DFT results

Calculations on Rb2Li2GeO4 (P-1) with hybrid DFT (HSE06) yield a static dielectric constant ε0 of 9.6.
With r2SCAN+rVV10, we obtain for TlNi2S3 (R-3m) a net spin moment of 0.00 μB/atom.
Calculations on Ba5Ga5Pb intermetallic (#187) with isotropic Eliashberg theory in PBEsol yield an isotropic Eliashberg Tc of 0.6 K.
With DFT (r2SCAN), we obtain for sodium magnesium platinum hydride (NaMgPtH6) (#216) a net spin moment of 0.00 μB/atom.
Calculations on InGa2P4H3 (Cmc21) with the Wannier-Mott model (on r2SCAN's masses and permittivity) yield a Wannier exciton Bohr radius aX of 30.4 Å and an Eb (Wannier-Mott) of 0.032 eV.
Calculations on diselenium dichloride (#54) with r2SCAN+D4 yield a ΔHf of -0.27 eV atom⁻¹.
With HSE06+D3, we obtain for mercury indium selenide (#115) a calculated minimum direct band gap of 0.88 eV and a ρ_calc of 6.14 g/cm^3. In the lab, HgIn2Se4 (defect chalcopyrite, I-4) shows a density of 6.3 g/cm³. In the lab, HgIn2Se4 (I-4) shows a band gap of 1.58 eV (experimental column of Table 2).
With hybrid DFT (HSE06), we obtain for BaSbO3Se (#148) a calculated band gap Eg of 2.07 eV.